{"compound": "hcp Au", "space_group": "P63/mmc", "method": "DFT (PBEsol)", "min. optical phonon freq. at Γ (imag. as negative) [1/cm]": 39.78}
{"compound": "Sb2STe2", "space_group": "Cm", "method": "rev-vdW-DF2", "mean atomic volume [Å³ per atom]": 30.2}
{"compound": "wurtzite indium phosphide", "system": "uniaxial strain ∥ [0001]: +1.2%", "measured": "InP (P63mc): band gap 1.42 eV (nanostructure, 300 K, photoluminescence)", "method": "PBE0@PBE", "calculated bandgap energy [eV]": 1.93}
{"compound": "cubic Na6AsPO8", "space_group": "P23, no. 195", "method": "RPBE", "effective mass of electrons [m₀]": 0.49}
{"compound": "CrZrHfN3", "space_group": "P3m1", "method": "PET-OMat-S (machine-learned potential)", "Voigt–Reuss–Hill shear modulus [GPa]": 135.7, "modulus of elasticity (Hill average) [GPa]": 336.5, "second-order elastic constant C11 [GPa]": 432.8, "second-order elastic constant C12 [GPa]": 133.5, "second-order elastic constant C13 [GPa]": 140.5, "second-order elastic constant C33 [GPa]": 282.5}
{"compound": "rhombohedral SnGeSSe", "space_group": "R3m, no. 160", "method": "DFT-LDA", "mean atomic volume [Å³ per atom]": 22.3}
{"compound": "cubic CdS (cadmium sulphide)", "space_group": "F-43m, no. 216", "system": "same cell size and shape as CdSe", "measured": "unstrained CdS (P63mc): Young's modulus 45 GPa; unstrained CdS (hexagonal, P63mc): shear modulus 15 GPa (293 K, polycrystal average from single-crystal data)", "method": "PBE+D3(BJ)", "Voigt–Reuss–Hill shear modulus [GPa]": 18.12, "modulus of elasticity (Hill average) [GPa]": 45.38, "second-order elastic constant C11 [GPa]": 45.59, "second-order elastic constant C12 [GPa]": 23.01, "second-order elastic constant C44 [GPa]": 24.88}
{"compound": "tetragonal Rb5Cd2As3", "space_group": "I4/mmm, no. 139", "method": "PET-OMat-S (machine-learned potential)", "second-order elastic constant C44 [GPa]": 11.87, "Poisson's ratio (Voigt–Reuss–Hill average)": 0.262, "longitudinal wave velocity of the polycrystalline aggregate [km s⁻¹]": 2.775, "polycrystalline transverse sound velocity [km s⁻¹]": 1.575, "Debye characteristic temperature from elastic data [K]": 159.7}
{"compound": "trigonal Sc2CS", "space_group": "P3m1, no. 156", "method": "GW (G0W0 from PBE)", "calculated Eg (direct) [eV]": 2.113}
{"compound": "GaAlNAs", "space_group": "P3m1", "method": "DFT (PBE)", "mean atomic volume [Å³ per atom]": 17.2}
{"compound": "hcp Ni", "space_group": "P63/mmc", "system": "at 4.5 GPa", "measured": "Ni (Fm-3m) at ambient pressure: saturation moment per atom 0.6 μB (bulk)", "method": "r2SCAN meta-GGA", "magnetic moment [μB/atom]": 0.72}
{"compound": "cubic CaAu2Cd", "space_group": "Fm-3m, no. 225", "system": "same cell size and shape as CaPd2Cd", "method": "AM05", "near-Fermi-level density of states (DOS, window half-width ≈ 0.2 eV) [states/eV per atom]": 0.361, "avg. Fermi velocity vF [10⁵ m/s]": 9.946}